a learned potential, on a structure that the potential relaxed and DFT didn't run on beryllium in No. 62 finished: MLIP-relaxed volume (no DFT relaxation) = 7.94 Å^3/atom, MLIP formation energy (MLIP-relaxed structure, no DFT relaxation) = 0.056 eV/atom, MLIP energy above competing phases (MLIP-relaxed structure, no DFT relaxation) = 56 meV/atom; vs lab value: Be (P63/mmc): volume = 8.11 Å³/atom (diffraction)